First-principles data

- VAg2 in Cmcm: MACE-MPA-0 (machine-learned potential) (remark: not the ground state) K_0 85 GPa
- F₂HLi₃ in #164: r2SCAN calculated energy gap 5.87 eV
- Ta2O5 in Cmmm, +1.5% shear strain between [001] and [100]: HSE06 calculated energy gap 3.68 eV [experiment: unstrained Ta2O5 (phase not stated): band gap = 4.0 eV (approximate)]
- BiGe₂Sr in #123: HSE06 average DOS within approximately ±0.2 eV of the Fermi level 0.493 states/eV per atom
- Ru2Si in Fm-3m, at 4 GPa: HSE06 lowest Γ-point phonon frequency excluding acoustic modes (imaginary reported as negative) 167.8 cm-1
- GeLa₂Ni₃ in #187: PBEsol K_0 97 GPa
- Sr3S2Te in P-3m1: PBEsol elastic stiffness constant C13 31.84 GPa, elastic stiffness constant C33 75.14 GPa, elastic stiffness constant C44 38.25 GPa, Poisson's ratio (Voigt–Reuss–Hill average) 0.237, longitudinal wave velocity of the polycrystalline aggregate 4.478 km/s, isotropic aggregate V_S 2.630 km/s
- Ca₄Ga₄O₁₃Sc₂ in #121: PBEsol electron band mass 0.47 m0
- SrLuPt2Ga2 in P-3m1: vdW-DF calculated energy gap 0.00 eV
- Cd₂HgTe₄Zn in #38: Stillinger-Weber (force field) (remark: without LO-TO splitting) highest-frequency Γ mode without LO–TO splitting 254 cm-1
- BeHgZn2S4 in R3m, +0.75% uniaxial strain along [1-100]: PET-OMAD-S+D3(BJ) (machine-learned potential) volume per atom 18.7 Å³/atom
- AsGa₃PSb in #44: PET-OMat-S (machine-learned potential) (remark: without LO-TO splitting) highest-frequency Γ mode without LO–TO splitting 315 cm-1
- BaCaO₄Pd in #10: LDA K_0 104 GPa
- Cu₂NiSr in #160: PET-OMat-S (machine-learned potential) K_0 60 GPa
- NSc₂Si₂Y₂ in #139, lattice parameters set to Y₂Sc₂Ge₂N values: r2SCAN+SOC average DOS within approximately ±0.2 eV of the Fermi level 0.797 states/eV per atom
- Mg₂O₃Zn in #139: PBEsol (remark: without LO-TO splitting) highest-frequency Γ mode without LO–TO splitting 558 cm-1
- Al3NAs2 in I-4m2, +1.5% uniaxial strain along [110], other dimensions held: r2SCAN mean nearest-neighbour (NN) spacing 2.226 Å, shortest Al–neighbor distance in the first coordination shell 2.052 Å, longest Al bond length in the first coordination shell 2.399 Å
- Ti₃W in #65: LDA volume per atom 15.8 Å³/atom
- AuZn in #129, lattice parameters set to AuAl values: LDA (VWN) average DOS within approximately ±0.4 eV of the Fermi level 0.336 states/eV per atom
- GeNiPd in #129: rMS-RPBEl average DOS within approximately ±0.2 eV of the Fermi level 0.166 states/eV per atom
- Al₂AsInP₂ in #156: LDA K_0 77 GPa
- S₇SeTi₂W₂ in #156, biaxially strained by +3% in the (0001) plane: HSE06+D3(BJ) calculated energy gap 0.00 eV
- CoGeIrMn in #216, 12 GPa: r2SCAN (remark: without LO-TO splitting) highest-frequency Γ mode without LO–TO splitting 281 cm-1
- BaNiZn₂ in #166: PBEsol K_0 54 GPa
- orthorhombic CuO₂Sr, -3% biaxial strain in (010), no Poisson relaxation: PBEsol (remark: without LO-TO splitting) highest-frequency Γ mode without LO–TO splitting 647 cm-1 [experiment: unstrained CuO2Sr (Cmcm): highest zone-centre phonon = 580 cm⁻¹ (single crystal, polarized far-infrared reflectivity fit)]
- AuO₂Rb₅Te in #123, lattice parameters set to K₅AuO₂Te values: HSE06 calculated minimum direct band gap 2.426 eV
- RuZr₂ in #139: r2SCAN formation energy -0.45 eV atom⁻¹
- Ag₂AsBa₂P in #187: r2SCAN calculated energy gap 0.46 eV
- rock salt titanium(III) nitride in #225: MACE-MPA-0 (machine-learned potential) volume per atom 9.5 Å³/atom [experiment: volume = 9.51 Å³/atom (diffraction)]
- F₆GaV in #148, +2.25% biaxial strain in (0001), no Poisson relaxation: PBEsol lowest Γ-point phonon frequency excluding acoustic modes (imaginary reported as negative) 98.44 cm-1
- As₂CsK₂RbZn in #160: r2SCAN (remark: without LO-TO splitting) highest-frequency Γ mode without LO–TO splitting 330 cm-1
- calcium nickel nitride in #131: WC calculated energy gap 0.00 eV